formula  space group  case  experiment  functional  remark  result
PbGe3Si2N8  #6  under uniaxial strain of -3.6% in the [010] direction  -  GLLB-SC  doubtful  direction-averaged hole mass m_h (harmonic mean) 1.513 m₀
Bi2LiNaO6  #146  -  -  PBE  doubtful  direction-averaged hole mass m_h (harmonic mean) 6.223 m₀
BaAl2ZrO6  R32  -  -  RPBE  -  direction-averaged hole mass m_h (harmonic mean) 1.087 m₀
B1 TiC  -  12 GPa  -  AM05  -  electronic density of states near the Fermi level (within about 0.2 eV) 0.147 states/eV per atom
wurtzite GeC  -  4.5 GPa  -  GFN1-xTB (tight binding)  -  atomic volume 12 Å³ per atom
AlNi2Sb  #99  under biaxial strain of -1.5% in the (100) plane  -  PBE  -  atomic volume 15 Å³ per atom
BN  #187  1.5 GPa  -  GFN1-xTB (tight binding)  -  lowest zone-center optical phonon frequency (negative if imaginary) 21.89 1/cm
vaterite CaCO3 (Ama2 model)  -  -  -  LDA  doubtful: it includes the strain energy of another functional's geometry  relative total energy (Pnma phase taken as zero) 31.79 meV per atom
Mg6Cd2S5Se3  #156  under biaxial strain of +1.5% in the (0001) plane  -  mBJ  -  conduction-band effective mass 0.37 m₀
GeSb2SeTe3  -  sheet  -  LDA  -  calculated direct band gap 0.523 eV
Zr2Hf3C4N  #160  -  -  SevenNet-l3i5 (machine-learned potential)  -  isotropic shear modulus μ (Hill approximation) 147.8 GPa; E_VRH 365.7 GPa; elastic stiffness c11 427.7 GPa; elastic stiffness c12 134.4 GPa; elastic stiffness c13 138.6 GPa; elastic stiffness c33 411.7 GPa
Pb2ZrSnO6  Fmm2  -  -  PBE  -  atomic volume 15 Å³ per atom
Pb2Ge3C5  #5  -  -  LAK  doubtful: it includes the strain energy of another functional's geometry  E_f 0.9 eV atom⁻¹
CdZnS2  R3m  -  -  PET-OMat-S (machine-learned potential)  -  lowest zone-center optical phonon frequency (negative if imaginary) 54.70 1/cm
Ga2Al2BP5  R3m  -4.5% uniaxial strain along [11-20]  -  r2SCAN  -  direction-averaged hole mass m_h (harmonic mean) 0.304 m₀
SnHfO4  #65  under biaxial strain of +0.8% in the (100) plane  -  PBE  -  conduction-band effective mass 0.32 m₀
SnC  #156  -  -  TASK  -  conduction-band effective mass 0.09 m₀
Ni2PAsS2  #4  -  -  PET-OMat-S (machine-learned potential)  -  bulk modulus K 106 GPa
SnCu4As10  #160  -  -  MACE-MPA-0 (machine-learned potential)  -  E_f 0.0 eV atom⁻¹
ZrHfO4  #11  at the lattice parameters of HfTiO4  -  PBE0  -  calculated direct band gap 7.165 eV
ZrSi2O6  #21  3 GPa  -  LDA  doubtful  direction-averaged hole mass m_h (harmonic mean) 1.701 m₀
SbNb2BiO10  Pm  -  -  PBE  -  atomic volume 14 Å³ per atom
Ni2KSe2  #139  under biaxial strain of -2% in the (001) plane  unstrained Ni2KSe2 (I4/mmm): a = 3.909, c = 13.412 Å (300 K, diffraction)  PBEsol  -  lattice constant a 3.795 Å; c 13.19 Å; D_calc 5.497 g cm⁻³; mean distance to the closest neighbouring atom 2.532 Å; shortest Ni–X distance (X in the first shell) 2.339 Å; distance from nickel to the furthest atom in its first coordination sphere 2.339 Å
HgCdSTe  P3m1  -0.75% uniaxial strain along [11-20]  -  Stillinger-Weber (force field)  -  energy relative to the unstrained structure 0.260 meV per atom; σ (uniaxial, tension positive) -0.376 GPa
tetragonal WO3  #130  -  WO3 (P21/c): electron mass = 0.9 m_e (298 K, approximate value)  WC  -  conduction-band effective mass 0.25 m₀
ZrHfSe4  -  sheet, uniaxially strained by +2% along a shortest lattice vector  -  HSE06  -  ionisation energy 5.9 eV
Sn2ZrPb3O9  #99  -  -  PBEsol  -  atomic volume 14 Å³ per atom
FeSbI  Pmn21  -  -  PBEsol+U  without LO-TO splitting  ω_max(Γ) 266 1/cm
Fe4Co  R-3m  -3.6% biaxial strain in the (0001) plane  -  EAM (force field)  -  energy relative to the unstrained structure 30.63 meV per atom; mean biaxial stress (tension positive) -13.26 GPa
Pb2Ni3  #166  -  -  PET-OMat-S (machine-learned potential)  -  elastic stiffness c44 34.52 GPa; Poisson's ratio ν_H in the Hill approximation 0.329; polycrystalline longitudinal elastic wave velocity v_l 3.513 km/s; v_t (polycrystal) 1.773 km/s; Debye characteristic temperature from elastic data 229.9 K
Zn7S2Se5  #160  -  -  SevenNet-l3i5 (machine-learned potential)  without LO-TO splitting  ω_max(Γ) 300 1/cm
AlScO3  #160  -  -  PBE  -  conduction-band effective mass 1.59 m₀